First-principles data

Q: What does PBEsol give for Ti₃CN₂ (Immm)?
A: The mean atomic volume is 9.5 Å^3/atom.

Experiment gives the (100) surface of Ga2O3 (C2/m) an electron affinity of 4 eV (single crystal, (100) face, photoemission spectroscopy).
Q: What does PBE give for the (100) surface of β-Ga2O3 (C2/m) (11.9 Å film)?
A: The CBM depth below vacuum is 4.98 eV.

Task: estimate the PET-MAD-S 1.6 (machine-learned potential) result for PtPdGe₂ (Pmn2₁).
Answer: lowest Γ-point phonon frequency excluding acoustic modes (imaginary reported as negative) 62.95 cm^-1

Task: estimate the PBEsol result for chlorine on the oxygen site (Cl_O) (site 3 of 4) in SrCaIr₃O₈ (R3m) (1 out of 16).
Answer: D(E) averaged from about 0.4 eV below to about 0.4 eV above E_F 0.444 states/eV per atom

Task: estimate the r2SCAN result for magnesium on the scandium site (Mg_Sc) in C14 ScOs₂ (1 out of 12).
Answer: substitutional energy 1.49 eV

Q: What does MACE-MPA-0 (machine-learned potential) give for neutral gallium on the arsenic site (Ga_As) in luzonite-type In₀.₇₅Ga₀.₂₅As (P4̄3m) (32-atom simulation cell, with respect to the elemental phases)?
A: The formation energy E_f is 1.03 eV.

In experiments on GaSe (P-6m2), a = 3.75, c = 15.9 Å (ε).
Task: estimate the PBE+D3(BJ) result for GaSe (P6̄m2).
Answer: unit cell dimension a 3.782 Å and cell parameter along the c axis 15.90 Å

Task: estimate the LDA result for ordered InTe₀.₅Se₀.₅ (P4/mmm).
Answer: Debye temperature Θ_D from the average sound velocity 215.4 K

Task: estimate the PBE result for a sheet of BiSbSeTe₂.
Answer: ionization potential (IP) 5.20 eV

Task: estimate the HSE06 result for carbon on the nitrogen site (C_N) in InN (25% C doping) (remark: doubtful).
Answer: total spin magnetic moment of the cell 0.206 μ_B and largest atomic spin magnetic moment 0.106 μ_B

Task: estimate the PBE result for the (100) surface of SnGeSiN4 (P21/m) (14.2 Å film) (remark: doubtful: the gap is so narrow that the bands may be crossed or inverted).
Answer: computed bandgap 0.11 eV

Q: What does r2SCAN give for AuCu3-type LuGa₃(111) surface (4.8 Å thick layer) (remark: doubtful)?
A: The electron work function is 3.52 eV.